Computed values

Compound; Space group; System; expt.; Method; Remark; Result
FeSe; R-3m; -; FeSe (P4/nmm): volume 19.65 Å³/atom (293 K, diffraction); SevenNet-0 (machine-learned potential); doubtful: it relaxed to a cell whose proportions differ from the given one's by over 8%; volume 15.0 Å³ per atom
Al3AsSb2; P3m1; -; -; revTPSS; -; electron effective mass 0.12 electron masses
Ag2In; P63/mmc; -; -; PBE; -; "density 9.253 g/cm³; mean distance to the nearest neighbour 2.838 Å; lattice constant a 4.836 Å; lattice constant c 5.857 Å; mean distance from the Ag site to its first shell of neighbours 3.074 Å"
Ba1 Cu2 O5 Y1; P4/mmm, no. 123; under biaxial strain of -1.5% in the (001) plane; -; r2SCAN; -; volume 12.2 Å³ per atom
Cd4 S5 Te1 Zn2; P3m1, no. 156; -; -; PET-MAD-S 1.6+D3(BJ) (machine-learned potential); -; "shear modulus (Hill average) 18.12 GPa; Young's modulus (Hill average) 49.44 GPa; elastic constant C11 88.70 GPa; elastic constant C12 46.58 GPa; elastic constant C13 43.28 GPa; elastic constant C33 103.1 GPa"
Sc2AlN3; R3; -; -; SevenNet-l3i5 (machine-learned potential); -; formation energy -1.57 eV per atom
Ag2 Ni3 Sn2; C2/m, no. 12; [010] axis strained uniaxially by -0.75%; -; PBE; -; calculated band gap 0.00 eV
Mo1 N6 Nb5; P-6m2, no. 187; -; -; r2SCAN; -; density of states within about 0.4 eV of the Fermi level 0.173 states/eV per atom
Ga1 Mn2 Pt1; Pmmm, no. 47; [010] axis strained uniaxially by +2%; -; MACE-MPA-0 (machine-learned potential); -; volume 14.4 Å³ per atom
Ta1 W1; Cmmm, no. 65; under biaxial strain of -1.2% in the (001) plane; -; rev-vdW-DF2; without LO-TO splitting; highest zone-center phonon 199 cm⁻¹
Cr4ZnSiC2; P-6m2; +0.8% biaxial strain in the (0001) plane; -; PET-OMAD-S (machine-learned potential); -; "energy relative to the unstrained cell 1.418 meV/atom; mean in-plane stress, positive in tension 2.619 GPa"
Mo1 Re1 S4; P-6m2, no. 187; -; -; PET-OMat-S (machine-learned potential); doubtful: it includes the strain energy of another functional's geometry; formation energy -0.58 eV per atom